Benchmark for C10H22MnN4O16P4 (P-1)

Volume: calculated: r2SCAN+U+rVV10 9.15 Å³/atom; rVV10 9.39 Å³/atom; r2SCAN+rVV10 9.136 Å³/atom; vdW-DF-C09 8.844 Å³/atom | lab: 9.59 Å³/atom (291 K, diffraction)